Simulation summary

[LDA] BiSbO₄ (No. 65): volume = 14.2 Å³/atom [measured: BiSbO4 (C2/c): volume = 12.86 Å³/atom (293 K, diffraction)]
[PBEsol] YScSi₂O₇ (No. 5), uniaxially strained by +1% along [100]: lattice constant a = 6.756 Å, lattice constant b = 8.646 Å, lattice constant c = 4.676 Å, density = 3.748 g/cm³, mean distance to the nearest neighbour = 1.732 Å, shortest distance from Sc to its first shell of neighbours = 2.104 Å
[rigid-ion Morse (force field)] Ba3Ti2SnO9 (Pmm2) (remark: doubtful): bulk modulus = 159 GPa
[mBJ] LiAg7O4 (C2/m), +3% biaxial strain in the (100) plane: calculated band gap = 0.71 eV